Computed values

Q: What does DFT-r2SCAN give for rhombohedral TaMoCSi [R3m, rhombohedral] (+1.6% biaxial strain in the (0001) plane)?
A: The calculated band gap is 0.0 eV.

Q: What does DFT-r2SCAN give for hexagonal Ni4MgGe [P-6m2, hexagonal]?
A: The density of states within about 0.2 eV of the Fermi level is 0.611 states/eV per atom.

Task: estimate the DFT-PBEsol result for cubic CsKSiF6 [F-43m, cubic] (+1.5% uniaxial strain along [110], other dimensions held).
Answer: energy relative to the unstrained cell -0.151 meV/atom and uniaxial stress, positive in tension 0.381 GPa

Task: estimate the rVV10 result for hexagonal WP (tungsten phosphide) [P-6m2, hexagonal] (-2% uniaxial strain along [11-20]).
Answer: calculated band gap 0.0 eV
Measurements on unstrained WP (Pnma) find a band gap of 0 eV (a metal, no gap).

Q: What does DFT-PBEsol give for cubic NbRu2Pt [Fm-3m, cubic]?
A: The volume is 15 Å³/atom.

Task: estimate the DFT-PBEsol result for WC-type CrC [P-6m2] (-2% biaxial strain in the (0001) plane).
Answer: density of states within about 0.2 eV of the Fermi level 0.286 states/eV per atom, mean Fermi velocity 4.091 10⁵ m/s, energy relative to the unstrained cell 15.54 meV/atom and mean in-plane stress, positive in tension -15.79 GPa

Q: What does MACE-MPA-0 (machine-learned potential) give for orthorhombic YIn2N3 [Immm, orthorhombic]?
A: The bulk modulus is 153 GPa.

Q: What does PBE+D3(BJ) give for cubic Se (selenium) [Pm-3m, cubic] (remark: doubtful)?
A: The mean Fermi velocity is 16.38 10⁵ m/s.

Task: estimate the DFT-PBE result for V2TaNbO8 [C2/m].
Answer: net moment 0.3 μB/atom

Task: estimate the GW (G₀W₀@PBE) result for orthorhombic OsSnO [Pmn21, orthorhombic].
Answer: calculated band gap 0.5 eV

Task: estimate the DFT-PBE result for rhombohedral Ta4Nb3C7 [R-3m, rhombohedral] (+2% biaxial strain in the (0001) plane, other dimensions held).
Answer: density of states within about 0.4 eV of the Fermi level 0.354 states/eV per atom, energy relative to the unstrained cell 20.03 meV/atom and mean in-plane stress, positive in tension 13.60 GPa

Task: estimate the DFT-PBEsol result for hexagonal HfC (hafnium carbide) [P63mc, hexagonal].
Answer: volume 14 Å³/atom

Task: estimate the PBE+D3(BJ) result for tetragonal BiSe3 [P4/mmm, tetragonal].
Answer: energy of formation 0.2 eV/atom

Task: estimate the PBEsol+D3(BJ) result for trigonal Ga2Pb [P-3m1, trigonal] (on the lattice of Al2Pb).
Answer: calculated band gap 0.0 eV

Task: estimate the DFT-r2SCAN result for tetragonal Na2Ti2Sb2O [I4/mmm, tetragonal] (+3.6% biaxial strain in the (110) plane).
Answer: net moment 0.1 μB/atom

Task: estimate the PW91 result for SrCaTi2O6 [Fm-3m].
Answer: energy of formation -3.4 eV/atom

Q: What does DFT-PBE give for thortveitite-type Cd2As2O7 [C2/m]?
A: The volume is 14 Å³/atom.
In the lab, it shows a volume of 13.55 Å³/atom (293 K, diffraction).

Task: estimate the DFT-PBE result for wurtzite CdS [P63mc].
Answer: lowest optical phonon at the zone centre (negative if imaginary) 44.54 cm⁻¹

Q: What does DFT-PBEsol give for trigonal ordered GaTe0.25Se0.75 [P3m1, trigonal]?
A: The hole mass (harmonic mean over directions) is 0.125 m_e.

Task: estimate the DFT-PBEsol result for Mg4Ni3 [C2/m] (-4.5% biaxial strain in the (001) plane).
Answer: volume 15 Å³/atom

Task: estimate the DFT-PBE result for orthorhombic Ta2Mo2Co11Ni [Amm2, orthorhombic] (-2.25% biaxial strain in the (001) plane, other dimensions held).
Answer: net moment 0.1 μB/atom

Task: estimate the DFT-PBEsol result for Ti3SiGe4 [P-43m].
Answer: volume 24 Å³/atom

Q: What does SevenNet-l3i5 (machine-learned potential) give for Ba2TiPbO6 [Fm-3m]?
A: The shear modulus (Hill average) is 76.77 GPa, the Young's modulus (Hill average) is 194.1 GPa, the elastic constant C11 is 235.7 GPa, the elastic constant C12 is 88.09 GPa, the elastic constant C44 is 78.81 GPa and the Poisson's ratio (Hill average) is 0.264.

Q: What does HSE06@PBE give for orthorhombic HgZnPI [Pmm2, orthorhombic] (+1% biaxial strain in the (001) plane)?
A: The calculated band gap is 2.1 eV.